DFT results

AuAlSe2 in I-42d | DD-r2SCANH | calculated electronic band gap 1.27 eV
InGa2Al3N6 (indium gallium aluminum nitride) in P3m1, No. 156 | hybrid DFT (HSE06) | E_form -0.91 eV per atom
Al7As4Sb3 in R3m | AM05 | conduction-band effective mass 0.11 mₑ
MgCdZnS3 (magnesium cadmium zinc sulfide) in R3m, No. 160, -1% [11-20] uniaxial strain | SevenNet-0 (machine-learned potential) | strain energy 0.413 meV per atom | σ_uniaxial (tensile > 0) -0.568 GPa
V-Fe-Rh-Pt compound VFeRhPt in Pmmm, No. 47 | PBEsol+SOC (remark: doubtful) | magnetic moment per atom 0.43 μB/atom
Cu2ZnSiS2Te2 in C2, -1.5% biaxial strain in the (001) plane | SCAN+rVV10 | strain energy 4.235 meV per atom | direction-averaged in-plane stress σip (positive for tension) -1.841 GPa
NaBO2 in Cmc2_1, No. 36, uniaxial strain ∥ [010]: +3%, transverse dimensions constant | DFT (r2SCAN) | softest optical mode frequency at q = 0 (negative if unstable) 70.41 cm⁻¹
ZrS3 (zirconium sulfide) in P2_1/m, No. 11, -3% [010] uniaxial strain | GFN1-xTB (tight binding) (remark: doubtful: it relaxed to a cell whose proportions differ from the given one's by over 8%) | softest optical mode frequency at q = 0 (negative if unstable) 78.49 cm⁻¹
6H-SiC, ε_biax = +0.8% in the (0001) plane | WC | volume 10.5 Å³/atom; vs measured: unstrained SiC (6-layer polytype, P63mc): volume = 10.36 Å³/atom (diffraction)
Ti-Mo-Zn-Al compound TiMoZnAl in Pmmm, No. 47 | vdW-DF3-opt1 (remark: doubtful: it includes the strain energy of another functional's geometry) | E_form -0.26 eV per atom
ZnV2N4 (zinc vanadium nitride) in Fd-3m, No. 227 | DFT (r2SCAN) (remark: without LO-TO splitting) | highest optical phonon frequency at Γ 803 cm⁻¹
YSc2Al3N6 (yttrium scandium aluminum nitride) in P3m1, No. 156 | DFT (r2SCAN) | reciprocal of the direction-averaged inverse hole effective mass 0.448 mₑ | Voigt–Reuss–Hill shear modulus 148.2 GPa | E_Hill 363.8 GPa | elastic stiffness coefficient c11 424.6 GPa | elastic stiffness coefficient c12 139.8 GPa